Calculated properties

[r²SCAN+rVV10] HgTh₆Te₅ (space group P4/mmm, No. 123): volume = 28.3 Å³ per atom
[r²SCAN+rVV10] Y₅C₂Te₃ (space group P6̄m2, No. 187): volume = 23.5 Å³ per atom
[r2SCAN] RuZn (space group Pm-3m): volume = 13.5 Å³ per atom
[r2SCAN] Hf₆AgAu (space group P4/mmm, No. 123): volume = 20.8 Å³ per atom
[r2SCAN] LuYO₃ (space group P6₃/mmc, No. 194): volume = 14.6 Å³ per atom
[r2SCAN] Ti₃Si (space group P4₂/n, No. 86): volume = 16.4 Å³ per atom
[LDA] TmNi₂RuBe₂ (space group Cmmm, No. 65): volume = 12.0 Å³ per atom
[r2SCAN] CaZrO₃ (space group R3̄, No. 148): volume = 13.7 Å³ per atom [expt.: CaZrO3 (Pm-3m): volume 12.99 Å³/atom (diffraction)]
[r2SCAN] Sr₇Sn₃O₂ (space group Cmmm, No. 65): volume = 28.4 Å³ per atom
[r2SCAN] Mn₃Fe₂CoNi₃ (space group P4mm, No. 99): volume = 12.1 Å³ per atom
[r2SCAN] Ca₂HfGeO₆ (space group Cmc2₁, No. 36): volume = 12.8 Å³ per atom
[r2SCAN] CrB-type ZrSi: volume = 17.6 Å³ per atom [expt.: volume 17.49 Å³/atom (diffraction)]